Calculated properties

At the PBEsol level, ceria (CeO2) (Fm-3m) (+2.4% uniaxial strain along [110]) (remark: without LO-TO splitting) shows a highest optical phonon frequency at Γ of 439 1/cm. When unstrained CeO2 (cubic fluorite, Fm-3m) is measured, the highest zone-centre phonon is 464 cm⁻¹ (ceramic, 300 K, Raman scattering).

At the HSE06 level, Mg4Te3O (P-43m) (remark: without LO-TO splitting) shows a highest optical phonon frequency at Γ of 390 1/cm.

According to r2SCAN, MoW3 (Immm) (remark: without LO-TO splitting) has a highest optical phonon frequency at Γ of 257 1/cm.

According to PBEsol, BaCaPtGa (R3m) (remark: without LO-TO splitting) has a highest optical phonon frequency at Γ of 198 1/cm.

According to MACE-MPA-0 (machine-learned potential), Ti4PAsBiSb (P2/m) (+1.5% equibiaxial strain in (001)) (remark: without LO-TO splitting) has a highest optical phonon frequency at Γ of 383 1/cm.

According to PBEsol, CuAl5 (C2/m) (remark: without LO-TO splitting) has a highest optical phonon frequency at Γ of 358 1/cm.

According to PBEsol, Cs2NaYCl6 (Fm-3m) (remark: without LO-TO splitting) has a highest optical phonon frequency at Γ of 285 1/cm. In the lab, it shows a highest zone-centre phonon of 285 cm⁻¹ (Raman spectroscopy).

At the r2SCAN level, beta-molybdenum monoboride ((100) biaxial strain, ε∥ = +3.6%, ε⊥ = 0) (remark: without LO-TO splitting) shows a highest optical phonon frequency at Γ of 597 1/cm.